DFT-LDA run on WSe2 [P-6m2], +5.4% shear, axes [11-20] and [1-100] finished: hole eff. mass (directional harmonic avg.) = 0.979 m_0 [measured: WSe2 (1H monolayer, P63/mmc): hole mass 0.4 m_e (monolayer, doped, scanning SET compressibility)]